DFT results

crystal	symmetry	measured	functional	remark	atomic volume [Å³ per atom]
Si2CGe	P3m1	-	PBE	-	16
NbMoS₃	P2₁/m	-	r²SCAN	-	17
smithsonite (ZnCO3)	R-3c	volume 9.39 Å³/atom (diffraction)	PET-MAD-S 1.6 (machine-learned potential)	-	9
cubic sodium molybdate	-	volume 13.50 Å³/atom (298 K, diffraction)	PBEsol	-	13
Eu₂STe	P4/mmm	-	PBE	-	30
zinc-blende GaP	F-43m	volume 20.24 Å³/atom (diffraction)	optB88-vdW	-	21
MgZnO₂	Pmc2₁	-	PBE	-	12
In₂AlGaO₆	R3	-	PBEsol	-	11
Zr₂N	P4₂/mnm	-	PBEsol	-	16
Sr₂PbSnO₆	C2/m	-	PBE+D3(BJ)	-	14
CdMg₂ZnS₃Se	Cm	-	PBEsol	-	23
Al₃InN₄	P-43m	-	PBEsol	-	12
AgAu₃Cd₄Sb₄	P-43m	-	PET-OMAD-S (machine-learned potential)	-	23
Al2Ga2P2AsSb	Cm	-	CHGNet 0.3.0+D3(BJ) (machine-learned potential)	-	22
KRb₂Au₃Sb₂	R-3m	-	r2SCAN+D3(BJ)	-	32
Mg₃AsBi	Pm	-	PBEsol	doubtful: this method may have relaxed the cell to another structure than the given one	26